We ran r2SCAN on intermetallic RuCu₈ [I4/mmm, #139] (at 9 GPa) and found that its DOS within ~0.2 eV of E_F is 0.608 states/eV per atom. When ordered BeZnS₀.₅Te₁.₅ [Pmm2, #25] is calculated with PET-MAD-S 1.6 (machine-learned potential), the lowest optical phonon frequency at Γ (imaginary shown as negative) is 54.14 cm⁻¹. We ran r²SCAN+SOC on intermetallic NaMgAu₂In₂ [P3̄m1, #164] and found that its DOS within ~0.2 eV of E_F is 0.282 states/eV per atom. We ran HSE06 on Zn4SSe3 [P3m1] and found that its lowest optical phonon frequency at Γ (imaginary shown as negative) is 44.96 cm⁻¹. We ran HSE06 on intermetallic Pt₃Ag₂ [P3̄m1, #164] (remark: without LO-TO splitting) and found that its highest phonon wavenumber at q = 0 (without LO–TO splitting) is 174 cm⁻¹. We ran r2SCAN on CuInGeS4 [I-4] and found that its lowest optical phonon frequency at Γ (imaginary shown as negative) is 84.13 cm⁻¹, its ⟨ε_∞⟩ is 6.673 and its orientationally averaged refractive index in the long-wavelength limit is 2.583. When ordered Si₀.₅Sn₀.₅ [Pmma, #51] (+1.2% biaxial strain in the (001) plane) is calculated with HSE06, the computed E_g^dir is 0.249 eV, the elastic strain energy is 2.775 meV per atom and the mean in-plane stress σ_∥ (positive = tensile) is 1.362 GPa. We ran r2SCAN on BaB2PbO6 [R-3] (+1% biaxial strain in the (10-10) plane) and found that its cell parameter along the c axis is 18.38 Å, its ρ is 5.529 g/cc, its mean nearest-neighbour distance is 1.590 Å, its minimum first-shell coordination distance d_min of Ba is 2.710 Å, its distance from Ba to its farthest first-shell neighbor is 2.724 Å and its lattice strain perpendicular to the (101̄0) planes is -0.868 %. We ran r2SCAN on Li2GeSe3 [Imm2] (-1% biaxial strain in the (001) plane) and found that its lowest optical phonon frequency at Γ (imaginary shown as negative) is 48.76 cm⁻¹. When RbCsZn2P2 [P-3m1] is calculated with PBEsol, the electron band mass is 0.36 m_0. We ran HSE06 on the barium scandium copper silicide BaScCu₂Si₂ [P3̄m1, #164] and found that its formation energy per atom is -0.53 eV atom⁻¹. When intermetallic LiHfIrSn [F4̄3m, #216] is calculated with r2SCAN, the directionally averaged lattice thermal conductivity κ_L at room temperature is 16.23 W/mK and the κ_l,avg (300 K, no isotope scattering) is 17.01 W/mK. When Sr₄SbCl₅ [Immm, #71] (on the lattice of Ba4SbCl5) is calculated with HSE06, the computed E_g^dir is 2.250 eV. We ran optB88-vdW on barium metatantalate [Pbam, #55] (remark: doubtful: it includes the strain energy of another functional's geometry) and found that its formation energy per atom is -3.33 eV atom⁻¹. We ran PBEsol on intermetallic ZrCu₄Al [F4̄3m, #216] and found that its lowest optical phonon frequency at Γ (imaginary shown as negative) is 90.41 cm⁻¹, its electron-phonon coupling strength λ is 0.442 and its mean free path l_e of conduction electrons at room temperature is 3.958 nm. We ran PBEsol on YZr5Al4 [P4/mmm] and found that its volume is 20.1 Å^3/atom. We ran PBEsol+DMFT on intermetallic Li₃Ru [P6₃/mmc, #194] and found that its largest lasting magnetic moment of any d shell in the paramagnetic regime is 0.499 μ_B, its max. d-shell μ_inst is 1.433 μ_B and its QP mass enhancement is 1.612. We ran SevenNet-0+D3(BJ) (machine-learned potential) on Sc4Al3InO12 [P-1] and found that its formation energy per atom is -3.16 eV atom⁻¹. We ran WC on intermetallic HfAuGa [F4̄3m, #216] and found that its computed E_g^dir is 0.841 eV. When ordered Hg₀.₄Zn₀.₆S [R3m, #160] (+2% uniaxial strain along [11-20]) is calculated with PBEsol, the computed E_g^dir is 0.489 eV. When c-zirconium(IV) nitride (-0.5% biaxial strain in the (110) plane) is calculated with HSE06, the lowest optical phonon frequency at Γ (imaginary shown as negative) is 133.9 cm⁻¹. When ordered In₀.₅Al₀.₅Te [Cm, #8] is calculated with rVV10, the bulk modulus B_0 is 21 GPa. When the titanium telluride Ti₂Te [I4/mmm, #139] is calculated with r2SCAN, the resistivity–mean free path product in the basal plane is 13.05 10⁻¹⁶ Ω m² and the out-of-plane (c-axis) ρλ product is 10.38 10⁻¹⁶ Ω m². When Ca4Pd4LiZn [C2/m] is calculated with r2SCAN, the DOS within ~0.2 eV of E_F is 0.408 states/eV per atom. Experimentally, MgGa2Se4 (R-3m) has a band gap of 2.2 eV (290 K, optical absorption). When magnesium gallium selenide [R3̄m, #166] is calculated with r²SCAN+D3(BJ), the computed E_g^dir is 0.826 eV. We ran HSE06 on intermetallic Mg₂Pd₂Al [Immm, #71] and found that its lowest optical phonon frequency at Γ (imaginary shown as negative) is 74.07 cm⁻¹. When intermetallic WNiGa [P6̄2m, #189] is calculated with PBEsol, the formation energy per atom is 0.06 eV atom⁻¹. As measured, NbAs (I41md) has a band gap of 0 eV (a metal, no gap). We ran HSE06 on niobium arsenide [I4₁md, #109] and found that its computed E_g is 0.00 eV. We ran rSCAN on the titanium gallium nitride Ti₂GaN [R3m, #160] and found that its volume is 12.9 Å^3/atom. When Ba4Hg [I4/m] is calculated with PBEsol, the volume is 47.9 Å^3/atom. When the cesium lead bismuth chloride CsPbBiCl₆ [P312, #149] is calculated with LDA (remark: doubtful: it relaxed to a cell whose proportions differ from the given one's by over 8%), the C33 is 8.76 GPa, the C44 is 5.82 GPa, the ν (Hill average) is 0.402, the polycrystalline longitudinal sound velocity is 1.955 km s⁻¹, the transverse wave speed c_T in a polycrystalline solid is 0.791 km s⁻¹ and the θ_D^el is 81.95 K. We ran B1WC on NaPtPS₄ [I4/mcm, #140] (at 0.5 GPa) and found that its computed E_g^dir is 2.815 eV.